Simulation summary

## GeSnC2 (P-6m2)
GW (G0W0@PBE) results
calculated lowest direct band-gap energy E_dir: 1.844 eV

## ordered Ta0.2Nb0.8N (P-6m2, hexagonal), ε_biax = +2.4% in the (11-20) plane
PBEsol results
electronic density of states near the Fermi level (within about 0.2 eV): 0.084 states/eV per atom
total energy per atom referenced to zero strain: 27.71 meV atom⁻¹
average in-plane stress (σxx + σyy)/2 (tensile > 0): 17.18 GPa

## TiSiC2 (P63mc, hexagonal)
PET-MAD-S 1.6 (machine-learned potential) results
arithmetic mean of the Voigt and Reuss shear moduli: 102.4 GPa
Young's modulus (Voigt–Reuss–Hill average): 257.8 GPa
C11: 347.8 GPa
C12: 98.54 GPa
C13: 84.34 GPa
C33: 368.7 GPa

## YScInN3 (I4mm, tetragonal), +2% biaxial strain in (100), no Poisson relaxation
HSE03 results
calculated energy band gap: 1.5 eV

## Zn3PAs (Cmme)
r2SCAN results
maximum first-shell bond length around phosphorus: 2.456 Å

## TlGaPAs (R3m)
PET-MAD-S 1.6 (machine-learned potential) results
bulk modulus: 58 GPa

## Ag3CuNi2Sn2 (P-4m2, tetragonal), ε_biax = +1.6% in the (001) plane
SevenNet-0 (machine-learned potential) results
cell volume per atom: 16 Å³ per atom

## LuInSn (Imma, orthorhombic)
PBE results
cell volume per atom: 26 Å³ per atom

## MnPtSn (P42/mmc, tetragonal)
MACE-MPA-0 (machine-learned potential) results
C44: 32.28 GPa
Poisson's ratio from the Hill-averaged bulk and shear moduli: 0.369
polycrystalline P-wave velocity: 3.961 km s⁻¹
polycrystalline shear wave velocity: 1.802 km s⁻¹
elastic Debye temperature θD: 220.8 K

## LiZnPO4 (lithium zinc phosphate) (I-4, tetragonal), uniaxial strain ∥ [001]: +1%
PET-OMat-S (machine-learned potential) results
cell volume per atom: 12 Å³ per atom
measured: unstrained LiZnPO4 (Cc): volume = 11.97 Å³/atom (diffraction)

## Na3PaF8 (I4/mmm)
PBEsol results
ε(0): 7

## CaFe2Te4 (Imma, orthorhombic)
PBE results
cell volume per atom: 28 Å³ per atom

## Cd3B2Pb3C2 (P-6m2, hexagonal)
PBE results
electronic density of states near the Fermi level (within about 0.2 eV): 0.414 states/eV per atom

## alpha-quartz-type gallium orthoarsenate, uniaxial strain ∥ [11-20]: -1.6%
PBEsol results
cell volume per atom: 14 Å³ per atom
measured: unstrained GaAsO4 (P3121): volume = 13.63 Å³/atom (293 K, diffraction)

## Rb2Cs2Se3S3 (Cm)
PW91 results
effective mass of electrons: 0.63 m_0

## BaPb3 (R-3m, rhombohedral), ε_biax = -1.5% in the (0001) plane
PBEsol results
cell volume per atom: 32 Å³ per atom

## Ta2O5 (tantala) (Pbam, orthorhombic), +1.12% [010]/[100] shear strain
PBEsol results
effective mass of electrons: 0.69 m_0

## ordered Cd0.25Zn0.75O (Amm2, orthorhombic), +1% biaxial strain in (001), no Poisson relaxation
vdW-DF2 results
effective mass of electrons: 0.08 m_0

## Al2Ga2SiO8 (C2/m), -0.8% uniaxial strain along [100]
PBEsol results
maximum first-shell bond length around aluminum: 1.981 Å
average strain perpendicular to the loading direction: 0.194 %

## In3AlSb2As2 (C2, monoclinic), +1.6% biaxial strain in (100), no Poisson relaxation
mBJ results
calculated energy band gap: 0.6 eV

## CdBe2N2 (P-3m1, trigonal)
PET-MAD-S 1.6 (machine-learned potential) results
C44: 53.10 GPa
Poisson's ratio from the Hill-averaged bulk and shear moduli: 0.306
polycrystalline P-wave velocity: 7.022 km s⁻¹
polycrystalline shear wave velocity: 3.712 km s⁻¹
elastic Debye temperature θD: 596.8 K

## c-Zr3N4 (I-43d)
PBEsol results
calculated lowest direct band-gap energy E_dir: 0.761 eV
measured: band gap = 1.6 eV (cubic Th3P4 type, direct; spectroscopy combined with theory, soft X-ray spectroscopy)

## layered perovskite KLaTiO4
AM05 results
calculated lowest direct band-gap energy E_dir: 2.588 eV
measured: band gap = 4.09 eV (powder)

## D019 Ti3Ga (P63/mmc, hexagonal)
r2SCAN results
cell volume per atom: 16 Å³ per atom
measured: volume = 16.54 Å³/atom (diffraction)

## KRbY2Cd2As4 (Cm, monoclinic), ε_biax = +3% in the (001) plane
PBEsol results
lattice constant a: 15.42 Å
b: 4.250 Å
c-axis length: 8.336 Å
density ρ: 5.026 g cm⁻³
mean nearest-neighbor separation: 2.878 Å
minimum first-shell coordination distance d_min of Rb: 3.318 Å

## MnLi (Pm-3m, cubic), in the unit cell of MnV
PBE results
net magnetization: 1.7 μ_B/atom

## PdNb2S3Se3, ultrathin sheet, biaxial in-plane strain ε = +4.8%
WC results
remark: doubtful
work function: 5.6 eV

## Ge2Ga2Te5 (P-3m1, trigonal), in the unit cell of Ge2Sb2Te5
rVV10 results
lowest optical phonon frequency at Γ (imaginary shown as negative): -82.62 1/cm

## orthorhombic-I hafnia (Pbca, orthorhombic), ε_biax = -0.8% in the (100) plane
HSE06@PBE results
calculated lowest direct band-gap energy E_dir: 5.928 eV
measured: unstrained HfO2 (monoclinic, P21/c): smallest direct gap = 5.61 eV (powder, 300 K, diffuse reflectance)

## RuFe (Cmmm, orthorhombic), under an applied pressure of 8 GPa
PBE results
cell volume per atom: 13 Å³ per atom

## TiReS2Se2 (P-6m2, hexagonal)
rev-vdW-DF2 results
formation energy: -0.7 eV atom⁻¹

## ordered Mg0.5Cd0.5C6 (P6/mmm, hexagonal)
PBEsol results
formation energy: 0.2 eV atom⁻¹